{"formula": "FeCoPt2", "sg": "No. 65", "xc": "optB88-vdW", "net moment [μB/atom]": 1.36}
{"formula": "Sn2Ge2Se3Te", "sg": "Pm", "case": "+0.8% uniaxial strain along [010]", "xc": "rev-vdW-DF2", "mean transverse strain [%]": -0.268}
{"formula": "wurtzite GaP", "case": "+2.4% uniaxial strain along [11-20]", "xc": "PBE", "lattice constant a [Å]": 3.885, "lattice constant c [Å]": 6.375, "density [g/cm³]": 3.953, "mean distance to the nearest neighbour [Å]": 2.382, "shortest distance from P to its first shell of neighbours [Å]": 2.382, "longest distance from P to its first shell of neighbours [Å]": 2.403, "observed": "GaP (P63mc): a = 3.842, c = 6.335 Å (nanostructure, synchrotron X-ray diffraction); unstrained GaP (zincblende, F-43m): density 4.13 g/cm³ (300 K)"}
{"formula": "HfSiO4", "sg": "I41md", "xc": "LDA", "energy of formation [eV/atom]": -3.39, "observed": "HfSiO4 (I41/amd): formation enthalpy -2050 kJ/mol (powder, 298 K, drop solution calorimetry)"}
{"formula": "Nb2VN3", "sg": "No. 187", "case": "at 4 GPa", "xc": "LDA", "volume [Å³/atom]": 9.7}
{"formula": "GeSi2O6", "sg": "No. 5", "xc": "HSE03", "calculated smallest direct gap [eV]": 6.676}
{"formula": "TiVO4", "sg": "No. 11", "xc": "PBE+U", "mean electron mass [m_e]": 1.41}
{"formula": "Zr3SnS8", "case": "ultrathin sheet", "xc": "r²SCAN", "ionization energy [eV]": 6.92}
{"formula": "TiPtSe2Te2", "sg": "P3m1", "case": "+1.5% biaxial strain in the (0001) plane", "xc": "PBE+D3(BJ)", "energy relative to the unstrained cell [meV/atom]": 4.099, "mean in-plane stress, positive in tension [GPa]": 1.853}
{"formula": "ScInN2", "sg": "R-3m", "case": "+1% biaxial strain in the (10-10) plane", "xc": "PBE", "energy relative to the unstrained cell [meV/atom]": 2.646, "mean in-plane stress, positive in tension [GPa]": 3.514}
{"formula": "RbPbBr3", "sg": "Pm-3m", "case": "on the lattice of RbCdBr3", "xc": "WC", "remark": "doubtful: the gap is so narrow that the bands may be inverted", "hole mass (harmonic mean over directions) [m_e]": 0.022}
{"formula": "Hf4NbN5", "sg": "No. 139", "xc": "PBEsol", "lattice constant a [Å]": 3.160, "lattice constant c [Å]": 22.44, "density [g/cm³]": 13.00, "mean distance to the nearest neighbour [Å]": 2.219, "shortest distance from N to its first shell of neighbours [Å]": 2.180, "longest distance from N to its first shell of neighbours [Å]": 2.266}
{"formula": "Au", "sg": "No. 139", "xc": "r²SCAN", "volume [Å³/atom]": 18.0, "observed": "Au (Fm-3m): volume 16.88 Å³/atom (293 K, diffraction)"}
{"formula": "ZnGeO3", "sg": "No. 12", "case": "on the lattice of ZnSnO3", "xc": "PBE+U", "calculated band gap [eV]": 0.57}
{"formula": "Ba2BiNbO6", "sg": "P4/mmm", "case": "at 1.5 GPa", "xc": "PBE", "lattice constant a [Å]": 4.311, "lattice constant c [Å]": 8.610, "density [g/cm³]": 6.978, "mean distance to the nearest neighbour [Å]": 2.261, "shortest distance from Nb to its first shell of neighbours [Å]": 1.925, "longest distance from Nb to its first shell of neighbours [Å]": 2.156}
{"formula": "CsRbPtCl6", "sg": "F-43m", "case": "at 3 GPa", "xc": "PET-OMat-S (machine-learned potential)", "volume [Å³/atom]": 26.2}
{"formula": "AuScO2", "sg": "No. 194", "xc": "GW (G₀W₀@PBE)", "remark": "doubtful: the step to a band edge, which was taken from another method's bands, may not hold here", "calculated smallest direct gap [eV]": 3.279}
{"formula": "ordered Mg0.5Zn0.5O", "sg": "No. 156", "case": "P3m1 order with 38% unlike pairs", "xc": "rigid-ion Morse (force field)", "energy relative to the P3m1 order with 25% unlike pairs [meV/atom]": -0.116}
{"formula": "c-ZrO2", "xc": "PBE", "lattice constant a [Å]": 5.102, "density [g/cm³]": 6.163, "mean distance to the nearest neighbour [Å]": 2.209, "shortest distance from Zr to another atom [Å]": 2.209, "observed": "a = 5.09 Å (fluorite, 298 K), density 5.89 g/cm³ (cubic, single crystal, synthetic gem cubic zirconia)"}
{"formula": "ordered Ge0.25Sn0.375Si0.375", "sg": "No. 160", "case": "at 1.5 GPa", "xc": "GFN1-xTB (tight binding)", "volume [Å³/atom]": 25.9}
{"formula": "PbCdSe2", "sg": "No. 31", "xc": "PBE", "calculated smallest direct gap [eV]": 1.310}
{"formula": "tetragonal BiOBr", "case": "+0.75% uniaxial strain along [100]", "xc": "r²SCAN+D3(BJ)", "energy relative to the unstrained cell [meV/atom]": 0.317, "uniaxial stress, positive in tension [GPa]": 0.671}
{"formula": "Sr2TeO5", "sg": "No. 15", "xc": "PBEsol", "energy of formation [eV/atom]": -2.23}
{"formula": "Mg2SnGeO6", "sg": "No. 146", "case": "+0.8% uniaxial strain along [1-100]", "xc": "PBEsol", "volume [Å³/atom]": 10.6}
{"formula": "Mg4SnSiO8", "sg": "No. 216", "case": "+3% biaxial strain in the (001) plane, other dimensions held", "xc": "r²SCAN", "mean electron mass [m_e]": 0.33}
{"formula": "BaSnO2", "sg": "No. 129", "xc": "rev-vdW-DF2", "remark": "without LO-TO splitting", "top optical phonon [cm-1]": 398}
{"formula": "LiMn2O3", "sg": "No. 15", "case": "+1% biaxial strain in the (100) plane", "xc": "PBEsol", "remark": "not the ground state", "longest distance from Li to its first shell of neighbours [Å]": 2.158, "strain normal to the (100) plane [%]": -0.966}
{"formula": "CoFe", "sg": "No. 187", "case": "-0.5% biaxial strain in the (0001) plane", "xc": "PBE", "strain normal to the (0001) plane [%]": 0.442}
{"formula": "CaTi2Mn2O9", "sg": "No. 59", "xc": "PBE+U", "energy of formation [eV/atom]": -2.74}
{"formula": "MoSe2", "case": "ultrathin sheet", "xc": "PBE", "energy of formation [eV/atom]": -0.56}
{"formula": "Fe2Si", "sg": "No. 194", "case": "at 6 GPa", "xc": "PBEsol", "density of states within about 0.2 eV of the Fermi level [states/eV per atom]": 1.026, "spin polarisation near the Fermi level [%]": -34.46, "largest spin moment on one atom [μB]": 1.973}
{"formula": "BaSrMg4Sb4", "sg": "P-3m1", "case": "on the lattice of BaSrMg4Bi4", "xc": "PET-MAD-S 1.6 (machine-learned potential)", "lowest optical phonon at the zone centre (negative if imaginary) [cm⁻¹]": 42.57}